First-principles data

formula	symmetry	case	measured	method	remark	result
CoS2O6F2	P-3	-	-	HISS	-	largest spin moment on one atom 2.749 μB
VMgI4	No. 10	-	-	HISS	-	largest spin moment on one atom 2.835 μB
gadolinium orthovanadate	-	thin film exposing the (100) face, about 7 Å thick, with S for the outermost O	-	HSE06	-	largest spin moment on one atom 6.931 μB
copper(II) metasilicate	No. 51	-	-	optB86b-vdW+U	not the ground state	largest spin moment on one atom 0.765 μB
VAg2BaS4(010) surface	No. 23	7.0 Å film	-	EV93	-	largest spin moment on one atom 0.981 μB
RaCrS2	P4/nmm	-	-	HSE06	-	largest spin moment on one atom 3.532 μB
InVF3(010) surface	No. 12	8.0 Å film	-	vdW-DF	-	largest spin moment on one atom 2.324 μB
MnRb2F5	No. 123	-	ordered moment 3.3 μB (for Mn, give or take 0.1, by neutron diffraction, on a powder)	rMS-RPBEl	-	largest spin moment on one atom 3.650 μB
wolframite-type scandium orthotantalate	No. 13	Se substituting for Sc, 1 in 4	-	r2SCAN	doubtful: the result may have an error that comes from the set-up or the analysis	largest spin moment on one atom 0.262 μB
GdO2	No. 12	N substituting for O (4-fold site), 1 in 16	-	r2SCAN	-	largest spin moment on one atom 6.935 μB
PtNi2F8(110) surface	No. 12	10.8 Å film	-	r²SCAN+rVV10	not the ground state	largest spin moment on one atom 1.752 μB
TaFeSr2O6	No. 225	F substituting for O, 1 in 24	-	r2SCAN	not the ground state; doubtful: the run may have ended in a false, metastable or unconverged electronic or spin state	largest spin moment on one atom 3.988 μB
CsKNiCl5	Imm2	-	-	PBEsol+SOC	-	largest spin moment on one atom 0.652 μB; largest orbital moment on one atom, in size 0.018 μB
Pu4S3OF4	No. 121	-	-	r2SCAN	-	largest spin moment on one atom 5.022 μB
alpha-trilithium nitride	-	O substituting for N, 1 in 8	-	LAK	-	largest spin moment on one atom 0.057 μB
VP2O7	P1	-	-	LDA	-	largest spin moment on one atom 1.087 μB